We ran HSE06 on copper at the ruthenium position (CuRu) in Ru2GaB (C2/c) (1 out of 12) (remark: doubtful: it includes the strain energy of another functional's geometry) and found that its energy of substitution is 1.54 eV.
When MnFePtAl3 (I4/mmm) is calculated with r2SCAN, the density of states within about 0.4 eV of the Fermi energy is 0.484 states/eV per atom, the spin polarisation in the vicinity of the Fermi level is -33.46 % and the largest local spin magnetic moment μ_spin is 3.363 μ_B.
When a (001)-oriented slab of ZnInGa (thickness ≈ 12 Å, indices referred to the ordered cell, Al substituted for the outermost Ga) is calculated with r2SCAN (remark: doubtful), the density of states within about 0.2 eV of the Fermi energy is 0.335 states/eV per atom.
We ran BEEF-vdW on cadmium at the aluminum position (CdAl) (site 1 of 2) in Hf12TiAl3 (P4/mmm) (1 out of 6) and found that its density of states within about 0.4 eV of the Fermi energy is 1.012 states/eV per atom.
We ran PBEsol on SrY4Se5 (C2/m) and found that its lowest q = 0 optical phonon frequency ν_opt (minus sign if imaginary) is 76.24 cm⁻¹.
When a two-dimensional structure of YFBr2 (P6_3/mmc) (3L) is calculated with rSCAN, the VBM depth below vacuum is 7.90 eV.
When the (010) Sc2WBiO8 surface (Cmmm) (10.3 Å thin film) is calculated with r2SCAN, the work function Φ is 6.03 eV.
When TiV2Mo (Fm-3m) is calculated with PBEsol, the density of states within about 0.2 eV of the Fermi energy is 1.753 states/eV per atom and the mean Fermi velocity ⟨v_F⟩ is 3.671 10⁵ m/s.
When Co substituting for Pd in TiPd (P4/mmm) (1 in 16) is calculated with PBEsol, the energy of substitution is 0.72 eV.
We ran r2SCAN on a neutral Se vacancy (next to 1 Sn and 2 Ti) in a sheet of ZrTi2Sn2Se10 (30-atom cell) and found that its vertical height h between the lowest and highest atoms is 3.400 angstrom, its average outward movement of the atoms coordinating the defect site is 0.430 angstrom and its largest displacement of a host atom is 0.581 angstrom.
We ran PET-OMat-S (machine-learned potential) on Y3GeTe2 (C2/m) and found that its lowest q = 0 optical phonon frequency ν_opt (minus sign if imaginary) is 63.18 cm⁻¹.
We ran PBEsol on H substituting for O (next to 1 Ge) in Bi2Ge3O9 (P63/m) (1 in 18) and found that its M_tot per cell is 1 μ_B and its largest local spin magnetic moment μ_spin is 0.128 μ_B.
When Cd5ZnSe2Te4 (P3m1) is calculated with HSE06, the calculated max. energy gap near E_F is 1.140 eV and the calculated occupied-unoccupied gap is 1.140 eV.
We ran r2SCAN on La3LuCr4C2Si4 (Amm2) and found that its density is 6.234 g/cm3, its mean NN distance is 2.279 angstrom, its length of lattice vector a is 5.626 angstrom, its b is 5.630 angstrom, its c is 15.74 angstrom and its average distance between each La atom and its closest neighbour is 2.578 angstrom.
We ran HISS+SOC on the (010) surface of VWMo2Si8 (Cmm2) (11.7 Å film) (remark: doubtful: it includes the strain energy of another functional's geometry) and found that its γ_surf is 2.78 J/m².
When Cs2Cu2Cd2SeS3 (Cm) is calculated with r2SCAN, the mean atomic volume is 28.0 Å³ per atom.
When a substitutional yttrium impurity (YTa) in bcc tantalum (6.25% Y substitution) is calculated with r2SCAN, the length of lattice vector a is 3.337 angstrom, the average bond length at the dopant site (8 nearest neighbors) is 2.981 angstrom and the relative variation of the volume per atom is 2.704 %.
When TiTa5NiPt (Pmm2) is calculated with EAM (force field), the isotropic aggregate V_S is 1.643 km/s and the Debye temperature from elastic wave velocities is 213.4 K.
We ran r2SCAN on TaTiFe (Imma) and found that its length of lattice vector a is 5.209 angstrom, its b is 4.971 angstrom, its c is 6.966 angstrom, its density is 10.48 g/cm3, its mean NN distance is 2.621 angstrom and its average distance between Ti and its 6 nearest neighbours is 2.538 angstrom.
We ran PET-MAD-S 1.6 (machine-learned potential) on the (100) chromium diphosphide surface (C2/m) (14.1 Å thin film) and found that its γ_surf is 1.54 J/m².
When the (100) germanium selenide surface (Imm2) (11.3 Å thin film) is calculated with LDA, the E_vac − E_CBM is 4.50 eV. As measured, GeSe (Pnma) has an electron affinity of 4.27 eV (ionisation energy less the band gap).
When tantalum at the lead position (TaPb) in B1 lead selenide (1 out of 16) is calculated with HSE06 (remark: doubtful: it includes the strain energy of another functional's geometry), the energy of substitution is 2.49 eV.
We ran PBEsol on Ir substituting for Pt in Ti3Pt (Pm-3n) (12.5% Ir) and found that its density of states within about 0.4 eV of the Fermi energy is 1.226 states/eV per atom.
We ran HSE06 on La3YCu4S4Te4 (P1) and found that its Debye temperature from elastic wave velocities is 266.4 K.
We ran AM05 on neutral interstitial cobalt (Co_i) in SrCo4O8 (R-3m) (26-site supercell) and found that its density of states within about 0.4 eV of the Fermi energy is 0.790 states/eV per atom, its spin polarisation in the vicinity of the Fermi level is -34.54 %, its M_tot per cell is 4.744 μ_B and its largest local spin magnetic moment μ_spin is 2.258 μ_B.
We ran optB88-vdW on Pd6CuIn5 (C2/m) and found that its density of states within about 0.4 eV of the Fermi energy is 0.373 states/eV per atom.
When the (001) YAu2 surface (I4/mmm) (17.9 Å thin film) is calculated with LDA, the work function Φ is 5.01 eV.
When a sheet of Hf3TaS2Se6 (P2/m) (1 layer) is calculated with BEEF-vdW (remark: doubtful), the density of states within about 0.2 eV of the Fermi energy is 0.386 states/eV per atom.
We ran PBEsol on Pd6NiAg2Sn3 (C2/m) and found that its calculated energy gap is 0.00 eV.
When the (010) surface of La2NiRuO6 (P21/c) (8.5 Å film) is calculated with HSE06, the total magnetic moment per atom is 0.40 Bohr magnetons per atom.
We ran MACE-MPA-0 (machine-learned potential) on Ca6Pt5Au (Immm) and found that its G_VRH is 25.87 GPa, its E_VRH is 69.19 GPa, its Poisson's ratio (Voigt–Reuss–Hill average) is 0.337, its isotropic aggregate V_P is 3.409 km/s, its isotropic aggregate V_S is 1.689 km/s and its Debye temperature from elastic wave velocities is 202.8 K.
When the neutral indium vacancy (VIn) (4-fold site) in ordered SrAg2In1.5Al0.5 (P-4m2) (30-site supercell) is calculated with HSE06, the density of states within about 0.4 eV of the Fermi energy is 0.437 states/eV per atom.